According to r²SCAN, Mo8Si15P (P4mm, #99) has an E_f of -0.45 eV/atom.
According to r²SCAN, Ba5IrO8 (P-1) has an E_f of -2.36 eV/atom.
At the r²SCAN level, BeZnP4 (Pbca) shows an E_f of -0.38 eV/atom.
At the r²SCAN+rVV10 level, Mg4Te3Se (I-42m, #121) shows an E_f of -1.12 eV/atom.
At the r²SCAN level, Ti2TaO2N (Pm, #6) shows an E_f of -2.29 eV/atom.
At the r²SCAN level, Ta2C (Pbcn) shows an E_f of -0.65 eV/atom. Experimentally, Ta2C (P-3m1) has a formation enthalpy of -0.692 eV per atom (give or take 0.033, derived from data at 1,740 to 1,900 K, at 298 K, from equilibrium pressures of CO).
According to r²SCAN, Si5O4N4 (Pmn21, #31) has an E_f of -2.06 eV/atom.
At the r²SCAN level, InGa3O6 (Cm) shows an E_f of -2.00 eV/atom.
At the r²SCAN level, Mg4ZrN4 (P2/c, #13) shows an E_f of -0.95 eV/atom.
At the PBEsol level, Ca12Si3O16(OH)4 (P-42c, #112) shows an E_f of -2.78 eV/atom.
At the r²SCAN level, NaTa12Nb4W5TeSe (P4/nmm) shows an E_f of -0.17 eV/atom.
At the r²SCAN+rVV10 level, Al3AsTe3 (C2221, #20) shows an E_f of -0.53 eV/atom.